{"compound": "trigonal cadmium manganese telluride CdMnTe2", "space_group": "P-3m1", "method": "GGA-PBEsol", "volume per atom [Å^3/atom]": 25.0}
{"compound": "BaSrBi5Sb", "space_group": "P4/mmm", "method": "GGA-PBE", "volume per atom [Å^3/atom]": 33.3}
{"compound": "In2AsP", "space_group": "P-4m2", "method": "r²SCAN", "volume per atom [Å^3/atom]": 27.1}
{"compound": "trigonal chromium molybdenum tungsten nitride Cr4MoW3N8", "space_group": "P-3m1", "method": "PET-OMat-S (machine-learned potential)", "volume per atom [Å^3/atom]": 9.3}
{"compound": "In4P3As", "space_group": "Amm2", "method": "vdW-DF-cx", "volume per atom [Å^3/atom]": 26.9}
{"compound": "orthorhombic ordered Mg0.5Zn0.5O", "space_group": "Pmmn", "method": "MACE-MPA-0 (machine-learned potential)", "volume per atom [Å^3/atom]": 9.9}
{"compound": "trigonal LiCuSn2 intermetallic", "space_group": "P-3m1", "method": "MACE-MPA-0 (machine-learned potential)", "volume per atom [Å^3/atom]": 21.3}
{"compound": "orthorhombic W3Si4Ge2", "space_group": "Fmm2", "method": "GGA-PBE", "volume per atom [Å^3/atom]": 14.3}
{"compound": "rhombohedral ordered Si0.5Ge0.25Sn0.25", "space_group": "R3m", "method": "PET-MAD-S 1.6 (machine-learned potential)", "volume per atom [Å^3/atom]": 24.4}
{"compound": "cubic tantalum gallium germanide Ta12Ga3Ge", "space_group": "Fm-3", "method": "MACE-MPA-0 (machine-learned potential)", "volume per atom [Å^3/atom]": 16.7}
{"compound": "monoclinic NbZrS2Te2", "space_group": "P2/m", "method": "r2SCAN+D3(BJ)", "volume per atom [Å^3/atom]": 24.6}
{"compound": "orthorhombic tantalum niobium oxide TaNbO5", "space_group": "Pmc21", "method": "GGA-PBE", "volume per atom [Å^3/atom]": 17.8}
{"compound": "monoclinic BiSc3SeTe5", "space_group": "Cm", "method": "PBE+D3(BJ)", "volume per atom [Å^3/atom]": 28.2}
{"compound": "cuprite (cuprous oxide)", "method": "GGA-PBE", "volume per atom [Å^3/atom]": 13.3, "measured": "volume 12.97 Å³/atom (diffraction)"}
{"compound": "AlTaO4", "space_group": "Cmc21", "method": "GGA-PBE", "volume per atom [Å^3/atom]": 12.2, "measured": "AlTaO4 (C2/m): volume 11.73 Å³/atom (diffraction)"}
{"compound": "orthorhombic TiCu intermetallic", "space_group": "Pnma", "method": "EAM (force field)", "remark": "doubtful: it relaxed to a cell whose proportions differ from the given one's by over 8%", "volume per atom [Å^3/atom]": 14.8, "measured": "TiCu (P4/mmm): volume 14.08 Å³/atom (diffraction)"}
{"compound": "triclinic Bi2Sb2STe5", "space_group": "P1", "method": "SevenNet-l3i5+D3(BJ) (machine-learned potential)", "volume per atom [Å^3/atom]": 31.3}
{"compound": "tetragonal Mg2CoRhNi4C2", "space_group": "I4/mmm", "method": "GGA-PBEsol", "volume per atom [Å^3/atom]": 11.0}
{"compound": "orthorhombic zirconium titanium tungsten nitride ZrTiW2N2", "space_group": "Amm2", "method": "PET-MAD-S 1.6 (machine-learned potential)", "volume per atom [Å^3/atom]": 13.0}
{"compound": "tetragonal SiC3", "space_group": "P-4m2", "method": "MACE-MPA-0 (machine-learned potential)", "volume per atom [Å^3/atom]": 8.2}
{"compound": "cubic zirconium platinum silicide ZrPtSi", "space_group": "F-43m", "method": "PET-OMat-S+D3(BJ) (machine-learned potential)", "volume per atom [Å^3/atom]": 18.6, "measured": "ZrPtSi (Pnma): volume 16.17 Å³/atom (295 K, diffraction)"}
{"compound": "orthorhombic hafnium zirconium titanium oxide HfZrTi6O16", "space_group": "Pmmm", "method": "MACE-MPA-0 (machine-learned potential)", "volume per atom [Å^3/atom]": 11.3}
{"compound": "InAlPSb", "space_group": "R3m", "method": "GGA-PBE", "volume per atom [Å^3/atom]": 28.0}
{"compound": "β-AlGaO3", "method": "TPSS", "volume per atom [Å^3/atom]": 10.2}
{"compound": "chalcopyrite CuInSe2", "space_group": "I-42d", "method": "PET-MAD-S 1.6 (machine-learned potential)", "volume per atom [Å^3/atom]": 24.6, "measured": "volume 24.26 Å³/atom (diffraction)"}
{"compound": "hexagonal Al3GaPN3", "space_group": "P63mc", "method": "GGA-PBE", "volume per atom [Å^3/atom]": 13.1}
{"compound": "monoclinic CdSnGe2O7", "space_group": "C2", "method": "MACE-MPA-0 (machine-learned potential)", "volume per atom [Å^3/atom]": 13.4}
{"compound": "triclinic Al4B4As5PSb2", "space_group": "P1", "method": "GGA-PBEsol", "volume per atom [Å^3/atom]": 18.7}
{"compound": "cubic ordered Cd0.25Hg0.75Se", "space_group": "P-43m", "method": "PET-OMAD-S+D3(BJ) (machine-learned potential)", "volume per atom [Å^3/atom]": 27.7}
{"compound": "tetragonal Sc2AlCu intermetallic", "space_group": "P4/mmm", "method": "MACE-MPA-0 (machine-learned potential)", "volume per atom [Å^3/atom]": 18.2}
{"compound": "orthorhombic lithium gold fluoride Li3Au2F5", "space_group": "Immm", "method": "PET-MAD-S 1.6 (machine-learned potential)", "remark": "doubtful: it relaxed to a cell whose proportions differ from the given one's by over 8%", "volume per atom [Å^3/atom]": 10.4}
{"compound": "cubic TeS3", "space_group": "Im-3m", "method": "GGA-PBE", "volume per atom [Å^3/atom]": 21.0}